At the PBEsol level, MnFeAl2 (space group P4/mmm) (+2% biaxial strain in the (100) plane, other dimensions held) shows a magnetic moment of 0.63 μB/atom. When unstrained MnFeAl2 (alloy, Pm-3m) is measured, the saturation moment per atom is 0.4725 μB (5 K, vibrating sample magnetometry).
At the PBEsol level, Mn5NiSn2N2 (space group I4/mmm) (remark: doubtful) shows a magnetic moment of 0.49 μB/atom.
At the PBEsol+SOC level, ε-triiron nitride shows a magnetic moment of 1.53 μB/atom. As measured, it has a saturation moment per atom of 1.5 μB (ε).
At the MS0 level, Hf2FeCoAl8 (space group I4/mmm) shows a magnetic moment of 0.10 μB/atom.
According to optB88-vdW+U, vanadium ditelluride (space group P-6m2) (+1% equibiaxial strain in (0001)) has a magnetic moment of 0.51 μB/atom.
At the MS1 level, Cs2VI3F (space group Immm) ([010] axis strained uniaxially by +2%) shows a magnetic moment of 0.43 μB/atom.
At the r2SCAN+rVV10 level, Sr2Mn2OS2F2 (space group I4/mmm) shows a magnetic moment of 0.00 μB/atom.
At the LDA (VWN) level, GdFe2 (space group F-43m) shows a magnetic moment of 0.96 μB/atom. In the lab, GdFe2 (C15 Laves phase, Fd-3m) shows a saturation moment per atom of 1.18 μB.